Computed values

PBEsol run on Ta (Im-3m) finished: atomic volume = 17.7 Å^3/atom; vs observed: volume = 18.06 Å³/atom (diffraction)
MACE-MPA-0 (machine-learned potential) run on NaTlTeSe4 (Cm) finished: atomic volume = 30.5 Å^3/atom
WC run on SnNi4Lu (Cmmm) finished: atomic volume = 14.4 Å^3/atom; vs observed: SnNi4Lu (F-43m): volume = 14.18 Å³/atom (diffraction)
rev-vdW-DF2 run on 2H-WS2, -1% (0001) biaxial strain finished: atomic volume = 17.7 Å^3/atom; vs observed: unstrained WS2 (P63/mmc): volume = 17.68 Å³/atom (diffraction)
HSE06 run on BiAlO4 (Cmcm) finished: atomic volume = 12.0 Å^3/atom
HSE06 run on kesterite ZnAg2SiS4 finished: atomic volume = 21.0 Å^3/atom
OFR2 run on Cu4Pd (I4/m), +2.25% uniaxial strain parallel to [001] finished: atomic volume = 12.1 Å^3/atom; vs observed: unstrained Cu4Pd (P42/m): volume = 12.44 Å³/atom (diffraction)
r²SCAN run on alpha-NaFeO2-type HfSrN2 finished: atomic volume = 14.2 Å^3/atom
PBEsol run on AlB2-type ScB2 (P6/mmm) finished: atomic volume = 9.8 Å^3/atom; vs observed: volume = 10.08 Å³/atom (diffraction)
SevenNet-l3i5 (machine-learned potential) run on RhMo2 (Fd-3m) finished: atomic volume = 16.2 Å^3/atom
CHGNet 0.3.0 (machine-learned potential) run on CuSrTeF (P4/nmm), +1.2% uniaxial strain parallel to [100] finished: atomic volume = 21.7 Å^3/atom
BEEF-vdW run on Al3Co (Cmcm) finished: atomic volume = 13.8 Å^3/atom
PET-MAD-S 1.6 (machine-learned potential) run on Al3P2As (Imm2) finished: atomic volume = 21.3 Å^3/atom
LDA run on La2SeF2Cl2 (R-3m), -2.4% uniaxial strain parallel to [1-100] finished: atomic volume = 21.2 Å^3/atom
rev-vdW-DF2 run on SnTe (Pnma), at 3 gigapascals finished: atomic volume = 29.3 Å^3/atom; vs observed: SnTe (Fm-3m) at ambient pressure: volume = 31.55 Å³/atom (diffraction)
PET-MAD-S 1.6+D3(BJ) (machine-learned potential) run on SnS2 (R-3m), +0.8% biaxial strain in the (0001) plane finished: atomic volume = 23.2 Å^3/atom
optB86b-vdW run on Sn5Si2C (P3m1), at 2 gigapascals finished: atomic volume = 25.6 Å^3/atom
PBEsol run on Pt2Ta (I4/mmm) finished: atomic volume = 15.9 Å^3/atom; vs observed: Pt2Ta (Cmcm): volume = 15.90 Å³/atom (diffraction)
PBEsol run on Ba2NaSbO (P4/mmm) finished: atomic volume = 27.9 Å^3/atom
PBEsol run on Ga2Ag2GeO6 (C2/m), at 3 gigapascals finished: atomic volume = 12.3 Å^3/atom
r²SCAN run on tetragonal GaAgS2, +2.4% uniaxial strain parallel to [110] finished: atomic volume = 21.6 Å^3/atom; vs observed: unstrained GaAgS2 (I-42d): volume = 21.15 Å³/atom (diffraction)
PET-OMat-S (machine-learned potential) run on zinc-blende BeO, -1.5% (001) biaxial strain finished: atomic volume = 6.9 Å^3/atom; vs observed: unstrained BeO (P63mc): volume = 6.90 Å³/atom (diffraction)
r2SCAN+D3(BJ) run on GeO2 (Ima2) finished: atomic volume = 18.8 Å^3/atom; vs observed: GeO2 (P42/mnm): volume = 9.22 Å³/atom (diffraction)
PBEsol run on Zn4Be2S2TeSe3 (C2) finished: atomic volume = 20.2 Å^3/atom